Calculated properties

At the DFT-r2SCAN level, rhombohedral ScAlO3 in R3c (+1% axial strain in the [1-100] direction) shows a V/N of 9.8 Å3/atom. Measurements on unstrained ScAlO3 (Pnma) find a volume of 9.30 Å³/atom (293 K, diffraction).
At the r2SCAN+D3(BJ) level, orthorhombic ordered Sc0.5In0.5N in Pmn21 (remark: without LO-TO splitting) shows an ω_max(Γ) of 633 cm⁻¹.
At the PBE+D3(BJ) level, rhombohedral AgAsNF in R3m shows a directionally averaged hole effective mass (harmonic mean) of 0.923 m0.
According to DFT-PBE, hexagonal ScLu2AlO6 in P-6m2 has a directionally averaged hole effective mass (harmonic mean) of 1.507 m0, a Hill shear modulus of 76.73 GPa, a VRH Young's modulus of 199.4 GPa, an elastic stiffness constant C11 of 255.5 GPa and an elastic stiffness constant C12 of 125.7 GPa.
According to DFT-PBEsol, LiCuS in P-42m has a density of 4.091 g cm⁻³, a ⟨d_NN⟩ of 2.374 angstrom, a length of lattice vector a of 5.482 angstrom and a lattice constant c of 5.540 angstrom.
According to r2SCAN+D3(BJ), hexagonal NbMo2TaS8 in P-6m2 (at a pressure of 1 GPa) (remark: doubtful) has an electronic density of states near the Fermi level (within about 0.4 eV) of 0.329 states/eV per atom.
At the DFT-PBEsol level, monoclinic Ti4N4SO in Cm (under +2.25% shear between [001] and [010]) (remark: doubtful) shows a directionally averaged hole effective mass (harmonic mean) of 3.285 m0.
At the SevenNet-0 (machine-learned potential) level, trigonal Si2TiO6 in P-3m1 shows a V/N of 8.5 Å3/atom.